First-principles data

PBEsol run on copper aluminum telluride (CuAlTe2) (R3m, #160) finished: lattice constant a = 4.255 Å, lattice constant c = 20.63 Å
PBEsol run on Fe2CoAl (P4/mmm, #123) finished: lattice constant a = 2.709 Å, lattice constant c = 6.175 Å, density = 7.242 g/cm³, mean distance to the nearest neighbour = 2.436 Å, shortest distance between two atoms = 2.411 Å
PBEsol run on Co2NiSi6 (C2/m) finished: lattice constant a = 5.329 Å, lattice constant b = 5.323 Å, lattice constant c = 8.418 Å
revPBE+D3(BJ) run on wurtzite GaAs (P63mc), (10-10) surface, 10.3 Å film (remark: doubtful: it includes the strain energy of another functional's geometry) finished: surface energy = 0.85 J/m2; vs experiment: GaAs (F-43m): surface energy 0.76 J/m² (single crystal, (110) face, double cantilever beam)
PBE run on FeCoNi (P3m1, #156) (remark: doubtful: it includes the strain energy of another functional's geometry) finished: energy of formation = 0.05 eV/atom
PBEsol run on scheelite-type yttrium vanadate (001) surface, 8.3 Å film finished: ionization energy = 7.29 eV
HSE06@PBE run on β-TaNO (001) surface (P21/c, #14), 7.7 Å film finished: calculated smallest direct gap = 3.282 eV; vs experiment: bulk TaNO (P21/c): smallest direct gap 2.67 eV (powder, optical)
PBE run on Al6AsP5 (P31m) finished: hole mass (harmonic mean over directions) = 0.407 m_e, shear modulus (Hill average) = 44.23 GPa, Young's modulus (Hill average) = 112.0 GPa, highest zone-centre vibration of the computed cell = 426.0 cm⁻¹, energy of mixing from AlP and AlAs in the P63mc structure = 2.353 meV/atom
PET-MAD-S 1.6 (machine-learned potential) run on CdHgTe2 (R3m, #160), v_{Hg} (q = 0) center (site 2 of 2), 32-atom cell, from the pure elements finished: defect formation energy = 1.55 eV
PBEsol run on TiW2 (11-20) surface (P-3m1, #164), 11.1 Å film finished: mean distance to the nearest neighbour = 2.649 Å, distance between the film's outermost nuclei = 8.954 Å, shortest distance between two atoms = 2.605 Å
rVV10 run on BaGa4Sn (P3m1, #156) finished: density of states within about 0.4 eV of the Fermi level = 0.452 states/eV per atom
LDA run on Ba2ZrSnO6 (Fm-3m), neutral O vacancy, 40-atom cell finished: calculated widest gap near the Fermi level = 2.423 eV, calculated gap between filled and empty levels = 2.423 eV; vs experiment: undoped BaZr0.5Sn0.5O3 (alloy, Pm-3m): band gap 4.2 eV (UV-vis diffuse reflectance at room temperature)
PET-OMat-S (machine-learned potential) run on Mg2SnSiN4 (I-4), Bi substituting for Mg (site 2 of 2), 1 in 8 finished: substitution energy = 4.63 eV
MACE-MPA-0 (machine-learned potential) run on Ta2NbN3 (Amm2, #38) finished: volume = 10.9 Å³/atom
r²SCAN run on C38-type manganese aluminum germanide finished: density of states within about 0.4 eV of the Fermi level = 0.357 states/eV per atom, spin polarisation near the Fermi level = 31.00 %, largest spin moment on one atom = 2.593 μB; vs experiment: ordered moment 1.7 μB (Cu2Sb type, for Mn, M(I) site)
PBE run on Zn2PBr (R3m, #160), Si_{P} center, under +1% of biaxial strain in the (0001) plane (on the ordered crystal's own axes), 1 in 7 finished: lattice constant a = 4.025 Å, lattice constant c = 22.24 Å, mean distance from the doped site to its 4 nearest neighbours = 2.364 Å, change in volume per atom = 1.418 %
HSE03 run on Al6P3As2Sb (C2), (100) surface, 12.0 Å film finished: calculated smallest direct gap = 1.334 eV
PBEsol run on W3Mo2 (010) surface (Fmmm, #69), 8.9 Å film finished: calculated band gap = 0.00 eV
PBE run on Li4BaN2 (I41/amd) finished: calculated smallest direct gap = 1.032 eV
PBE+D3(BJ) run on Ga5Al3Se8 (P3m1, #156), v_{Se} (q = 0) center (site 6 of 8), 48-atom cell finished: mean outward shift of the defect site's first shell of neighbours = -0.378 Å, largest shift of a host atom = 0.381 Å
r²SCAN run on galena (lead sulphide) finished: shear modulus (Hill average) = 31.58 GPa, Young's modulus (Hill average) = 80.04 GPa, elastic constant C11 = 135.4 GPa, elastic constant C12 = 18.27 GPa, elastic constant C44 = 20.35 GPa, Poisson's ratio (Hill average) = 0.267; vs experiment: shear modulus 32.6 GPa (galena), Young's modulus 83.3 GPa (galena, isotropic mean value for mineral), C11 127 GPa (rock salt, 300 K), C12 28.9 GPa (galena, 298 K), C44 24.8 GPa (300 K), Poisson's ratio 0.267 (isotropic-solid value)
PBE run on Zn3STe2 (010) surface (Cm, #8), 18.9 Å film finished: electron affinity = 3.96 eV
HSEsol run on Hg2ZnTe3 (010) surface (Imm2, #44), 13.8 Å film finished: calculated smallest direct gap = 1.217 eV
r²SCAN run on SnPb3S4 (Pm-3m, #221) (remark: doubtful: the cell and its end members may not have kept one structure) finished: energy of mixing from PbS and SnS in the Fm-3m structure = 6.013 meV/atom
PW91 run on CoNi2S4 (I41/amd, #141), Ni_{Co} (q = 0) center, 28-atom cell, from the pure elements (remark: doubtful: it includes the strain energy of another functional's geometry) finished: defect formation energy = 0.06 eV
optB88-vdW run on ZrCuInBi (100) surface (P4/nmm, #129), 6.3 Å film finished: work function = 3.96 eV
PBEsol run on RuCoAl2 (110) surface (P4/mmm, #123), 6.2 Å film finished: mean distance to the nearest neighbour = 2.472 Å, distance between the film's outermost nuclei = 4.156 Å, shortest distance between two atoms = 2.397 Å
PBE run on NbW (Pm-3m, #221) finished: volume = 17.0 Å³/atom
PBE+D3(BJ) run on Ga4Te2SeS (P3m1, #156) finished: volume = 26.5 Å³/atom
MACE-MPA-0 (machine-learned potential) run on LiNaAg2O2 (C2/c, #15) finished: shear modulus (Hill average) = 18.23 GPa, Young's modulus (Hill average) = 49.00 GPa, highest zone-centre vibration of the computed cell = 489.6 cm⁻¹, Poisson's ratio (Hill average) = 0.344, longitudinal speed of sound in a polycrystal = 3.843 km/s, transverse speed of sound in a polycrystal = 1.875 km/s
PBEsol run on orthorhombic platinum monosilicide, Si_{Pt} (q = 0) center, 32-atom cell, Pt-rich finished: defect formation energy = 4.49 eV
PBEsol run on Hf3CN2 (C2/m, #12), v_{Hf} (q = 0) center (site 1 of 2), 30-atom cell finished: density of states within about 0.4 eV of the Fermi level = 0.205 states/eV per atom